At the HSE06 level, Cu2SiSe3 [Imm2] (at 2 GPa) shows an average volume per atom of 20 Å³/atom.

According to LDA, VPt [No. 123] ((100) plane strained biaxially by +4.5%, remaining dimensions unchanged) (remark: without LO-TO splitting) has a maximum zone-center phonon frequency (no LO-TO splitting) of 162 1/cm.

According to PBEsol, Nb5Pd [No. 65] (biaxial ε_∥ = -2%, (010) plane) (remark: without LO-TO splitting) has a maximum zone-center phonon frequency (no LO-TO splitting) of 259 1/cm.

At the PBEsol level, zincblende cadmium(II) selenide [No. 216] (biaxial ε_∥ = -1%, (110) plane) shows an average volume per atom of 28 Å³/atom. Measurements on unstrained CdSe (P63mc) find a volume of 28.05 Å³/atom (diffraction).

According to r2SCAN, La2AuAg3 [Pmm2] has a longest La bond length in the first coordination shell of 3.715 Å.

According to HSE06, CaZn2GaSi [No. 119] (lattice fixed to that of CaZn2AlSi) has a theoretical VBM–CBM gap of 0.0 eV.

At the PBEsol level, Li2Ga2SeTe3 [No. 5] shows an enthalpy of formation of -0.7 eV per atom.

According to PBEsol, L12 Fe3Ge (biaxial ε_∥ = +0.8%, (001) plane) has a magnetic moment per atom of 1.6 μB/atom. In experiments on unstrained Fe3Ge (cubic L1_2 (ε1), Pm-3m), the saturation moment per atom is 1.65 μB (0 K).

According to r2SCAN, CaSiPAs [No. 24] (remark: doubtful) has an electron band mass of 0.49 m_e.

At the LC-ωPBE level, Li2TlAsS4 [No. 121] shows a theoretical E_g (direct) of 7.109 eV.

According to HSE06, Ga2AlB2As5 [R3m] has a theoretical VBM–CBM gap of 0.9 eV.

According to HISS, InGa3AlN5 [No. 160] (biaxial ε_∥ = +0.8%, (0001) plane) has a theoretical VBM–CBM gap of 2.9 eV.